{"compound": "hexagonal CsNiF3", "space_group": "P6_3/mmc", "observed": "ordered moment 2.26 μB (for Ni, neutron diffraction); CsNiF3 (phase not stated): saturation moment per atom 0.12 μB (4.2 K, not the form ordering near 2.7 K)", "method": "r²SCAN+U", "remark": "the magnetic order is undecided", "largest atomic moment [μB]": 1.73, "magnetisation [T]": 0.27, "lead of parallel spins over the best other order [meV per magnetic atom]": 0.0}
{"compound": "HfZrC", "space_group": "C2/m", "method": "PBEsol", "bulk modulus [GPa]": 137}